First-principles data

Q: What does PBE give for Pb substituting for Sc in h-ScN (P63/mmc) (1 in 16)?
A: The calculated largest gap near E_F is 0.262 eV and the calculated energy separation between the highest filled and lowest empty states is 0.000 eV.
In the lab, undoped ScN (rock salt, Fm-3m) shows a band gap of 1.2 eV (ARPES).

Q: What does PBE give for Tl3NbSe4 (I-43m)?
A: The calculated largest gap near E_F is 2.111 eV and the calculated energy separation between the highest filled and lowest empty states is 2.111 eV.

Q: What does HSEsol give for W2SSe3 (P3m1)?
A: The calculated largest gap near E_F is 1.348 eV and the calculated energy separation between the highest filled and lowest empty states is 1.348 eV.

Q: What does HSE06 give for Sb substituting for S in a sheet of WSSe (1 in 12)?
A: The calculated largest gap near E_F is 1.548 eV, the calculated energy separation between the highest filled and lowest empty states is 0.323 eV and the max. atomic spin moment m_s is 0.132 μB.

Task: estimate the HSE06@PBE result for ferroelectric orthorhombic hafnia.
Answer: calculated largest gap near E_F 6.295 eV and calculated energy separation between the highest filled and lowest empty states 6.295 eV
Measurements on HfO2 (phase not stated) find a band gap of 6.0 eV (gate dielectric).

Task: estimate the PBEsol result for NaNbO3 (R3c).
Answer: calculated largest gap near E_F 2.810 eV and calculated energy separation between the highest filled and lowest empty states 2.810 eV
Experiment gives NaNbO3 (Pbcm) a band gap of 3.28 eV (approximate).

Task: estimate the PBE0@PBE result for neutral interstitial oxygen in MgZnO2 (R3m) (28-atom cell).
Answer: calculated largest gap near E_F 4.286 eV and calculated energy separation between the highest filled and lowest empty states 4.286 eV
Experiment gives Mg0.5Zn0.5O (alloy) a band gap of 4.5 eV (film).

Q: What does PBEsol give for Zr substituting for Al (4-fold site) in θ-Al2O3 (C2/m) (1 in 12)?
A: The calculated largest gap near E_F is 3.613 eV and the calculated energy separation between the highest filled and lowest empty states is 0.281 eV.
In experiments on undoped Al2O3 (θ, C2/m), the band gap is 7.4 eV.

Q: What does HSE06@PBE give for a neutral oxygen monovacancy in sodium oxide (Fm-3m) (48-atom cell)?
A: The calculated largest gap near E_F is 2.397 eV and the calculated energy separation between the highest filled and lowest empty states is 1.613 eV.

Task: estimate the HSE06 result for a phosphorus-on-selenium substitution in Cd2SSe (P3m1) (1 in 9).
Answer: calculated largest gap near E_F 1.133 eV and max. atomic spin moment m_s 0.204 μB

Q: What does HSE06 give for a neutral nitrogen monovacancy (next to 3 Ge) in Ge3Si3N8 (R3) (28-atom cell) (remark: doubtful)?
A: The calculated largest gap near E_F is 1.861 eV.

Q: What does r2SCAN give for HfZrSi2O8 (I-4m2)?
A: The calculated largest gap near E_F is 5.328 eV and the calculated energy separation between the highest filled and lowest empty states is 5.328 eV.

Q: What does PBEsol+D3(BJ) give for a neutral indium antisite on the aluminum site (site 2 of 2) in InGaAlAs3 (Cm) (36-atom cell)?
A: The calculated largest gap near E_F is 0.640 eV and the calculated energy separation between the highest filled and lowest empty states is 0.640 eV.

Task: estimate the PBEsol result for a germanium-on-phosphorus substitution in Al4PAs2Sb (P3m1) (1 in 4).
Answer: calculated largest gap near E_F 0.615 eV and calculated energy separation between the highest filled and lowest empty states 0.000 eV

Q: What does GFN1-xTB (tight binding) give for a neutral selenium monovacancy (site 1 of 4) in Mo4S3Se4Te (Pm) (24-atom cell)?
A: The calculated largest gap near E_F is 0.321 eV and the calculated energy separation between the highest filled and lowest empty states is 0.321 eV.

Q: What does HSE06 give for a freestanding sheet of Sb2Se2Te (under -1.6% of biaxial strain in its plane)?
A: The calculated largest gap near E_F is 1.065 eV and the calculated energy separation between the highest filled and lowest empty states is 1.065 eV.